crystal; space group; method; result; lab value
alpha-Si3N4; P31c, trigonal; mBJ; calculated minimum vertical band gap 6.209 eV; optical gap = 5.6 eV (powder, diffuse reflectance edge)
cubic BaZrO3; Pm-3m; PBEsol; V/N 14.6 Å3/atom; volume = 14.73 Å³/atom (diffraction)